Simulation summary

Experimentally, bulk AgSbS2 (miargyrite, monoclinic, Cc) has a band gap of 1.72 eV (powder, diffuse reflectance spectroscopy). When the silver antimony disulfide (001) surface in P2/c (film thickness 10.8 Å) is calculated with HSE06, the calculated minimum vertical band gap is 2.115 eV.
We ran PBEsol+SOC on a two-dimensional (2D) nanosheet of Pd₂CrO₆ and found that its highest spin moment of any atom is 2.000 Bohr magnetons and its maximum magnitude of the site-projected orbital moment is 0.055 Bohr magnetons.
When the InPd₂Ce₂ (100) surface in P4/mbm (film thickness 3.8 Å) is calculated with PBEsol, the work function Φ is 2.72 eV.
Experiment gives HgPo (Fm-3m) a volume of 30.52 Å³/atom (diffraction). When rock-salt mercury polonide is calculated with OFR2, the volume is 29.5 A^3/atom.
We ran LDA on the Fe₄HfGe₆ (001) surface in I-42m (film thickness 4.3 Å) (remark: doubtful: it includes the strain energy of another functional's geometry) and found that its surface energy γ is 2.17 J m-2.
When the SnLaMg₂Ge (100) surface in I4mm (film thickness 11.0 Å) is calculated with HSE06 (remark: doubtful), the near-Fermi-level density of states (DOS, window half-width ≈ 0.2 eV) is 0.407 states/eV per atom.
When Ga₅AlHf₂ in Cmmm is calculated with MACE-MPA-0 (machine-learned potential), the bulk modulus K is 106 GPa.
We ran HSE06 on the Ir₅Ru₄V₄ (100) surface in I4/m (film thickness 9.7 Å) and found that its calculated band gap is 0.00 eV.
When an indium-for-aluminum substitution (In_Al) in Al₂Pd₅Np in I4/mmm (25% In-doped) is calculated with LDA (remark: not the ground state), the near-Fermi-level density of states (DOS, window half-width ≈ 0.4 eV) is 1.239 states/eV per atom, the spin polarization near the Fermi level is 79.18 %, the total spin magnetic moment of the cell is 6.915 Bohr magnetons and the highest spin moment of any atom is 3.238 Bohr magnetons.
When CoNbGe in Pnma is calculated with LDA, the near-Fermi-level density of states (DOS, window half-width ≈ 0.4 eV) is 0.621 states/eV per atom.
We ran r2SCAN on the ZnBeTe₂ (11-20) surface in P3m1 (film thickness 8.2 Å) and found that its surface energy γ is 0.28 J m-2.
When a tin-for-nickel substitution (Sn_Ni) in L12 Ni₃Mn (substitution level 1/24) is calculated with GAM (remark: doubtful), the total spin magnetic moment of the cell is 41.02 Bohr magnetons.
When the Co₂BaGe₂ (100) surface in I4/mmm (film thickness 4.0 Å) is calculated with PBEsol+SOC (remark: doubtful), the near-Fermi-level density of states (DOS, window half-width ≈ 0.2 eV) is 0.948 states/eV per atom and the highest spin moment of any atom is 0.000 Bohr magnetons.
When Zn₄Cd₂S₂TeSe₃ in C2 is calculated with PET-OMat-S (machine-learned potential), the G_VRH is 24.16 GPa, the modulus of elasticity (Hill average) is 63.63 GPa, the Γ-point frequency of the computational cell's topmost phonon branch is 274.4 cm-1, the mixing energy relative to CdZn₂STe₂ and CdZn₂SSe₂ in the C222 structure is 7.759 meV atom⁻¹, the ν (Hill average) is 0.317 and the aggregate compressional wave velocity V_P is 4.019 km s⁻¹.
When Sn₄Al₂Sr₃ in C2/m is calculated with r2SCAN, the near-Fermi-level density of states (DOS, window half-width ≈ 0.2 eV) is 0.078 states/eV per atom.
When Ni substituting for Pd in NbPdSi in Pnma (1 in 8) is calculated with PBEsol, the near-Fermi-level density of states (DOS, window half-width ≈ 0.4 eV) is 0.573 states/eV per atom.
We ran HSE06 on a silicon-for-gallium substitution (Si_Ga) (site 3 of 3) in Ga₄Cu₃PdY₂ in C222 (substitution level 1/12) and found that its substitution energy is -0.46 eV.
When a neutral indium vacancy (V_In) (next to 2 N) in In₄NAs₃ in Amm2 (supercell of 32 atoms) is calculated with r2SCAN, the near-Fermi-level density of states (DOS, window half-width ≈ 0.4 eV) is 0.354 states/eV per atom.
When the FeSnMgF₆ (100) surface in C2 (film thickness 5.3 Å) is calculated with PBEsol, the VBM depth below vacuum is 4.09 eV.
We ran HSE06 on Al₄CdSbAs₂PSe in Pm and found that its theoretical density is 4.074 g/cm3, its mean nearest-neighbour distance is 2.458 Å, its a is 7.095 Å, its unit-cell edge length b is 4.092 Å, its unit-cell parameter c is 17.06 Å and its β (conventional cell) is 97.93 deg.
We ran r2SCAN on CoRu3GeSi3 in R3 and found that its near-Fermi-level density of states (DOS, window half-width ≈ 0.4 eV) is 0.416 states/eV per atom, its spin polarization near the Fermi level is 36.54 % and its highest spin moment of any atom is 1.087 Bohr magnetons.
We ran vdW-DF-C09 on ZnMgGeSiO₆ in Cc (remark: doubtful: it includes the strain energy of another functional's geometry) and found that its E_form is -2.40 eV atom⁻¹.
When the FeCrSb₄ (110) surface in P2/m (film thickness 8.3 Å) is calculated with HSE06, the calculated band gap is 0.00 eV.
We ran PBEsol on the GaIn₄PSb₄ (010) surface in Cm (film thickness 4.5 Å) and found that its VBM depth below vacuum is 4.91 eV.